Ag2P2O7 (space group C2/m) was studied in GGA-PBEsol, where its average DOS within approximately ±0.4 eV of the Fermi level equals 0.307 states/eV per atom.
Within optB88-vdW, trirutile iron tellurate is found to have an average DOS within approximately ±0.4 eV of the Fermi level of 0.635 states/eV per atom, a spin polarization P close to the Fermi level of -22.26 % and a maximum local spin moment of 3.435 μB. As measured, it has an ordered moment of 4.19 μB (powder, for Fe, 4.2 K, neutron diffraction).